DFT results

According to DFT (PBEsol), rutile SnO2 in P42/mnm (+1% biaxial strain in the (110) plane) has a wavenumber of the lowest-lying optical phonon at the Brillouin zone centre (negative if imaginary) of 114.8 1/cm. At the CHGNet 0.3.0 (machine-learned potential) level, In3GaSe4 in I-42m (remark: without LO-TO splitting) shows a highest-frequency Γ mode without LO–TO splitting of 177 1/cm. According to rev-vdW-DF2, CrSSe in P3m1 ((0001)-plane biaxial strain: +0.5%) has a density of states within about 0.4 eV of the Fermi energy of 0.599 states/eV per atom, an electron spin polarization in an energy window around E_F of 75.37 %, a largest local magnetic moment (spin contribution) of 2.428 Bohr magnetons, a strain energy E_s of 0.322 meV per atom and a ⟨σ_∥⟩ (tension positive) of 0.651 GPa. Measurements on unstrained AlP (zincblende, F-43m) find a band gap of 2.45 eV (298 K, indirect). According to GW (G₀W₀@PBE), B3 AlP (+1.2% [110] uniaxial strain) has a calculated energy gap of 2.29 eV. Measurements on CdSe (zincblende, F-43m) at ambient pressure find a zone-centre TO phonon of 169 cm⁻¹ (300 K). At the PBEsol+D3(BJ) level, zinc-blende CdSe (external pressure of 8 GPa) (remark: without LO-TO splitting) shows a highest-frequency Γ mode without LO–TO splitting of 225 1/cm. Experiment gives BAs (F-43m) a density of 5.22 g/cm³ (zincblende, 300 K) and a = 4.777 Å. According to DFT (PBE), cubic BAs in F-43m has a ρ_calc of 5.102 g cm⁻³, a nearest-neighbor distance averaged over all atoms of 2.085 Å, a cell length a of 4.815 Å and a ⟨d_NN⟩ (As site, 4-fold coordination) of 2.085 Å. Experimentally, unstrained Ni3Fe (Cu3Au type (L1_2), Pm-3m) has an ordered moment of 2.97 μB (for Fe, 298 K, neutron diffraction and magnetization). According to DFT (LDA), L12 Ni3Fe in Pm-3m (-0.5% uniaxial strain along [001]) has an electron spin polarization in an energy window around E_F of -62.06 %, a largest local magnetic moment (spin contribution) of 2.705 Bohr magnetons, a strain energy E_s of 0.187 meV per atom and a uniaxial stress σ (positive in tension) of -0.991 GPa. At the DFT (LDA) level, Pb5OS4 in I4/mmm shows a mean atomic volume of 23.0 Å^3/atom. According to DFT (LDA), 2H-WSe2 in P63/mmc (-2.4% biaxial strain in the (0001) plane) has a strain energy E_s of 18.41 meV per atom and a ⟨σ_∥⟩ (tension positive) of -6.474 GPa. According to SevenNet-0+D3(BJ) (machine-learned potential), Zr3SiO8 in P-4m2 has a ΔH_f of -2.96 eV/atom. At the DFT (PBE) level, Sc3InN4 in P-43m shows a mean atomic volume of 14.9 Å^3/atom. At the DFT (PBEsol) level, HgZn3S3Te in Cm shows a cell length a of 14.93 Å, a length of lattice vector b of 3.958 Å, a c-axis length of 6.894 Å, a ρ_calc of 5.689 g cm⁻³, a nearest-neighbor distance averaged over all atoms of 2.406 Å and a conventional unit cell angle β of 117.2 °. According to DFT (PBE), AgCoO2 in P63mc has an energy difference ΔE with respect to the R-3m phase of 3.18 meV per atom. At the rev-vdW-DF2 level, WMo3S8 in Pmm2 shows a calculated lowest direct bandgap of 1.448 eV. At the DFT (PBEsol) level, rock-salt YAs (-1.5% [001] uniaxial strain) (remark: without LO-TO splitting) shows a highest-frequency Γ mode without LO–TO splitting of 210 1/cm. When YN (Fm-3m) is measured, the band gap is 1.5 eV. According to PBE0, rock-salt YN has a calculated energy gap of 1.79 eV. According to DFT (r2SCAN), FePtPd2 in Fm-3m (at 2 GPa) has a mean atomic volume of 14.6 Å^3/atom. According to DFT (r2SCAN), PtS in P42/mmc (+1.8% shear strain between [110] and [001]) has a wavenumber of the lowest-lying optical phonon at the Brillouin zone centre (negative if imaginary) of 108.0 1/cm. In experiments on CrTe (NiAs type, P63/mmc), the ordered moment is 2.45 μB (for Cr). According to DFT (r2SCAN), NiAs-type CrTe in P63/mmc (ferromagnetic order) has a density of states within about 0.4 eV of the Fermi energy of 0.430 states/eV per atom, an electron spin polarization in an energy window around E_F of 67.33 % and a largest local magnetic moment (spin contribution) of 3.522 Bohr magnetons. According to MACE-MPA-0 (machine-learned potential), In6NP2As3 in P3m1 (remark: without LO-TO splitting) has a highest-frequency Γ mode without LO–TO splitting of 514 1/cm. According to DFT (LDA), AlSiGeTaO8 in I-4m2 (under biaxial strain of +1% in the (001) plane, other dimensions fixed) (remark: doubtful) has a m_h* (harmonic average over directions) of 1.418 m_e. At the DFT (PBEsol) level, MgGeTi2O6 in R3 shows a m_h* (harmonic average over directions) of 5.601 m_e. Experiment gives Ta (Im-3m) a C44 of 82.3 GPa (single crystal, resonant ultrasound spectroscopy). According to DFT (PBEsol), bcc Ta has an elastic stiffness constant C44 of 77.16 GPa. At the DFT (r2SCAN) level, TiNbC2 in R-3m shows a density of states within about 0.4 eV of the Fermi energy of 0.304 states/eV per atom. According to DFT (PBEsol), In2AlBi3 in P3m1 has a mean atomic volume of 35.9 Å^3/atom. At the DFT (LDA) level, Mg3Ru2 in P4132 shows a density of states within about 0.4 eV of the Fermi energy of 0.519 states/eV per atom. At the DFT (LDA) level, KAgIn2Te4 in I-4 (remark: doubtful) shows a m_h* (harmonic average over directions) of 0.216 m_e. According to DFT (PBE), NbTa2Si6 in C2/m has a mean atomic volume of 14.8 Å^3/atom. Experimentally, ZnTe (F-43m) has a band gap of 2.26 eV (298 K). At the PBE+D3 level, ZnTe in P6222 shows a calculated lowest direct bandgap of 0.701 eV. In the lab, In0.5Ga1.5O3 (alloy, monoclinic beta-Ga2O3 type (dominant), C2/m) shows a band gap of 4.55 eV (film). At the optB88-vdW level, InGa3O6 in R3 (constrained to the InAl3O6 lattice) shows a calculated lowest direct bandgap of 2.873 eV. At the rSCAN level, an ultrathin sheet of InSbSeTe2 (remark: doubtful) shows an E_vac − E_VBM of 4.88 eV. At the PET-OMAD-S (machine-learned potential) level, wurtzite GaP in P63mc shows a total energy per atom referenced to the zinc-blende (B3) structure of 6.24 meV per atom.